Computed values

At the HISS level, Sn3Ge4C (P3m1, No. 156) (at 3 GPa) shows an average volume per atom of 23 Å^3/atom.
At the DFT-LDA level, ordered Ge0.5Si0.5O2 (C222_1, No. 20) shows an average volume per atom of 14 Å^3/atom.
According to GGA-PBEsol, YScIn2N4 (R-3m, No. 166) has an average volume per atom of 13 Å^3/atom.
At the BEEF-vdW level, NiSc2S4 (C2/m, No. 12) (remark: not the ground state) shows an average volume per atom of 20 Å^3/atom.
According to r2SCAN+rVV10, ZrSnS4 (P-3m1, No. 164) (1 + 1 superlattice) has an average volume per atom of 23 Å^3/atom.
According to GGA-PBEsol, HfPd2Zn (P6_3/mmc, No. 194) has an average volume per atom of 16 Å^3/atom.
According to r2SCAN meta-GGA, W3Ta4Mo5 (Imm2) has an average volume per atom of 16 Å^3/atom.
At the r2SCAN meta-GGA level, Ra3SrO4 (Cmmm, No. 65) shows an average volume per atom of 22 Å^3/atom.
According to optB88-vdW, ordered In0.5Al0.5Sb (P4/mmm, No. 123) has an average volume per atom of 26 Å^3/atom.
At the PET-OMat-S (machine-learned potential) level, Ta2CrFe (Fm-3m, No. 225) shows an average volume per atom of 14 Å^3/atom.
At the r2SCAN+D3(BJ) level, Ba3MoO6 (C2/m, No. 12) (-1% biaxial strain in the (010) plane) shows an average volume per atom of 17 Å^3/atom.
At the r2SCAN meta-GGA level, HfNb2TiN2 (Pm, No. 6) shows an average volume per atom of 14 Å^3/atom.
At the PET-OMAD-S (machine-learned potential) level, ordered In0.25Al0.75N (Pm, No. 6) shows an average volume per atom of 12 Å^3/atom.
At the r2SCAN meta-GGA level, SnSi3CGe3 (R3m, No. 160) shows an average volume per atom of 20 Å^3/atom.
At the r2SCAN meta-GGA level, SnGe4Se4Te (R3m, No. 160) (+0.75% biaxial strain in the (0001) plane) shows an average volume per atom of 26 Å^3/atom.
At the HSE06 hybrid DFT level, CsCl-type LiPd (Pm-3m, No. 221) (+2% biaxial strain in the (111) plane) shows an average volume per atom of 14 Å^3/atom. In experiments on unstrained LiPd (Pm-3m), the volume is 13.31 Å³/atom (diffraction).
At the PET-OMat-S (machine-learned potential) level, CrHfWN3 (P3m1, No. 156) shows an average volume per atom of 10 Å^3/atom.
According to r2SCAN meta-GGA, FeGa2Te4 (P-42m) (-3.6% uniaxial strain along [001]) (remark: not the ground state) has an average volume per atom of 30 Å^3/atom.
According to MACE-MPA-0 (machine-learned potential), Ga5AlSb6 (R3) has an average volume per atom of 30 Å^3/atom.
At the SOGGA11 level, ZrTi2Co6Ge3 (Immm) shows an average volume per atom of 14 Å^3/atom.
According to EAM (force field), hcp Fe (P63/mmc) (-1.5% biaxial strain in the (11-20) plane) has an average volume per atom of 12 Å^3/atom. As measured, unstrained Fe (Im-3m) has a volume of 11.73 Å³/atom (diffraction).
According to r2SCAN meta-GGA, bcc In has an average volume per atom of 27 Å^3/atom. Experiment gives In (I4/mmm) a volume of 26.14 Å³/atom (diffraction).
At the PET-OMat-S (machine-learned potential) level, Sc2AsTe (P63/mmc) (-1% biaxial strain in the (0001) plane) shows an average volume per atom of 23 Å^3/atom.
According to GGA-PBEsol, TaNbRu4Pt2 (I4/mmm, No. 139) has an average volume per atom of 15 Å^3/atom.
At the optPBE-vdW level, Y3ZnIn2Al3 (P-62m, No. 189) shows an average volume per atom of 23 Å^3/atom.
At the EAM (force field) level, TaAg2Al3 (P4mm, No. 99) (remark: doubtful: it relaxed to a cell whose proportions differ from the given one's by over 8%) shows an average volume per atom of 17 Å^3/atom.
At the r2SCAN meta-GGA level, Na2LiAg3C6 (R32, No. 155) shows an average volume per atom of 20 Å^3/atom.
According to B3LYP+SOC, Mg2Cd5STe6 (R3m) (-1.2% biaxial strain in the (0001) plane) has an average volume per atom of 34 Å^3/atom.
According to r2SCAN meta-GGA, BaFe2C2 (I4/mmm, No. 139) has an average volume per atom of 14 Å^3/atom.
At the optB88-vdW level, CoNiB2 (Amm2) (at 4 GPa) shows an average volume per atom of 8 Å^3/atom.
According to r2SCAN-L, Mg3Ir2Ag (P4/mmm) has an average volume per atom of 16 Å^3/atom.
At the DFT-LDA level, Ga2NP (P-4m2, No. 115) shows an average volume per atom of 15 Å^3/atom.